DFT results

| compound | space group | case | method | result | measured |
|---|---|---|---|---|---|
| perovskite CaNbO$_3$ | - | - | r²SCAN | ΔE$_f$ -3.06 eV/atom | - |
| B2 PdCu | Pm-3m | - | r²SCAN | cell volume per atom 13.2 Å^3/atom | volume 13.34 Å³/atom (diffraction) |
| Na2Sn(SH)6 | R-3 | - | r²SCAN+rVV10 | theoretical density 2.28 g/cc; energy above the convex hull of competing phases 24 meV per atom; cohesive energy of the solid 3.05 eV/atom | - |
| ScMnCo | Imma | (101) face | r²SCAN | E$_{surf}$ 2.02 J/m2 | - |
| KGdOF$_2$ | Pnma | (101) face | r²SCAN | E$_{surf}$ 0.55 J/m2 | - |
| Cu5AuGe5BO18 | P1 | - | r²SCANh | ΔE$_f$ -1.35 eV/atom | - |
| Ca4NiO6 | R-3c | - | r²SCAN | net magnetization 0.00 μB/atom | - |
| InNbW$_3$Se$_8$ | P6$_3$/mmc | - | r²SCAN | net magnetization 0.00 μB/atom | - |